DFT results

| Compound | Symmetry | Case | Theory | Result | expt. |
|---|---|---|---|---|---|
| Na3GdI2Br4 | P2_1/c | - | r2SCAN+U ΔSCF, scaled to measurement | estimated energy of Ce³⁺'s lowest 4f-5d absorption 3.34 eV | - |
| Sc2SnSb | Cmcm | - | r²SCAN | shear modulus 37 GPa; Young's modulus 94 GPa | - |
| MnP-type IrSi | - | - | r²SCAN | volume 14.1 Å³/atom | volume 13.99 Å³/atom (diffraction) |
| ThTi7O16 (010) | P1 | - | r²SCAN | surface energy 1.01 J/m2 | - |
| Zr8In4CN3 | P-3m1 | (01-11) surface | r²SCAN | surface energy 1.65 J/m2 | - |
| Ta2Se | P4/nmm | - | r2SCAN+D4 | bulk modulus 79 GPa | - |
| Ca7TeBr12 | R-3 | - | the study of doping limits (r2SCAN+rVV10, against HSE06's band edges) | n-type doping limit below the conduction-band bottom -0.121 eV; p-type doping limit above the valence-band top 1.49 eV | - |
| Pb27Ti2WO33 | P1 | - | r2SCAN+rVV10 | theoretical band gap 0.00 eV | - |